Simulation summary

cubic CsORb (F-43m, #216) by r²SCAN → computed least direct gap 2.46 eV
orthorhombic BaS4SiZn (I222, #23) by HSE → computed least direct gap 4.24 eV
monoclinic BrMg2P3 (C2/c, #15) by r²SCANh → computed least direct gap 2.61 eV, density 2.69 g/cm³, energy above competing phases 75 meV/atom
cubic F6KPa (Fm-3m, #225) by HSE → computed least direct gap 7.04 eV
orthorhombic KO5TiV (Pmn21, #31) by r²SCAN+rVV10 → computed least direct gap 2.69 eV
cubic Rb3S3Sb (P213, #198) by HSEsol → computed least direct gap 3.62 eV, computed band gap with spin-orbit coupling 3.48 eV, density 3.37 g/cm³, energy above competing phases -88 meV/atom
TlFeO2 (Ima2) by r²SCAN+U+rVV10 → computed least direct gap 2.72 eV
tetragonal HSSi (I41, #80) by HSE → computed least direct gap 4.38 eV
tetragonal Fe2O5P (I41md, #109) by HSE → computed least direct gap 1.36 eV, density 4.13 g/cm³; vs measured: Fe2O5P (Pnma): density = 4.18 g/cm³ (single crystal, direct density measurement)
triclinic B2GaLiO5 (P-1, #2) by r²SCAN → computed least direct gap 5.29 eV
α-Na3PS4 by HSE → computed least direct gap 3.32 eV; vs measured: band gap = 4.05 eV (powder, UV-vis diffuse reflectance)
cubic F3Mg3N (Pm-3m, #221) by HSE → computed least direct gap 5.33 eV, density 3.20 g/cm³, energy above competing phases -11 meV/atom; vs measured: density = 3.18 g/cm³ (cubic, X-ray density, powder X-ray diffraction)